θ-Fe<sub>4</sub>Al<sub>13</sub>
functional: DFT-LDA
unit-cell parameter a: 15.170 Å
b-axis length: 7.887 Å
unit-cell parameter c: 12.221 Å
lattice angle β: 107.67 deg
lab value: a = 15.495, b = 8.084, c = 12.491 Å (monoclinic, powder XRD, on the paper's own axes)

Heusler Co<sub>2</sub>TiSi
functional: PBE+D3
unit-cell parameter a: 5.683 Å
lab value: a = 5.77 Å

InVO4 in Cmcm
functional: DFT (PBEsol)
unit-cell parameter a: 5.736 Å
b-axis length: 8.550 Å
unit-cell parameter c: 6.642 Å
lab value: a = 5.733, b = 8.501, c = 6.559 Å (powder XRD, on the paper's own axes)

green phase BaTm<sub>2</sub>CuO<sub>5</sub>
functional: r2SCAN0
unit-cell parameter a: 11.959 Å
b-axis length: 5.570 Å
unit-cell parameter c: 7.004 Å
lab value: a = 12.095, b = 5.6, c = 7.06 Å (diffraction, on the paper's own axes)

orthorhombic molybdenum boron carbide in Cmcm, orthorhombic
functional: revTPSS
unit-cell parameter a: 3.085 Å
b-axis length: 17.373 Å
unit-cell parameter c: 3.057 Å

zinc-blende BeS in F-43m
functional: DFT-LDA
unit-cell parameter a: 4.796 Å
lab value: a = 4.865 Å (sphalerite, 298 K)

orthorhombic barium carbonate in Pnma, orthorhombic
functional: r2SCANh
unit-cell parameter a: 6.404 Å
b-axis length: 5.321 Å
unit-cell parameter c: 8.927 Å
lab value: a = 6.436, b = 5.31, c = 8.912 Å (298 K, diffraction, on the paper's own axes)

monoclinic molybdenum(III) sulfide in P2<sub>1</sub>/m, monoclinic
functional: vdW-DF2
unit-cell parameter a: 6.321 Å
b-axis length: 3.342 Å
unit-cell parameter c: 8.980 Å
lattice angle β: 102.78 deg

LiGdF4 in I41/a
functional: AM05
unit-cell parameter a: 5.245 Å
unit-cell parameter c: 10.923 Å

alpha-tungsten(VI) chloride
functional: BLYP
remark: it relaxed far from the starting structure
unit-cell parameter a: 10.839 Å
unit-cell parameter c: 28.381 Å
lab value: a = 6.088, c = 16.68 Å (α)

SrAuSi3 in I4mm
functional: RPBE
unit-cell parameter a: 4.483 Å
unit-cell parameter c: 10.065 Å
lab value: a = 4.409, c = 9.947 Å

orthorhombic potassium tetrathioantimonate
functional: RPBE
unit-cell parameter a: 11.310 Å
b-axis length: 11.871 Å
unit-cell parameter c: 8.035 Å
lab value: a = 10.731, b = 11.279, c = 7.709 Å (powder, 295 K, synchrotron X-ray diffraction, on the paper's own axes)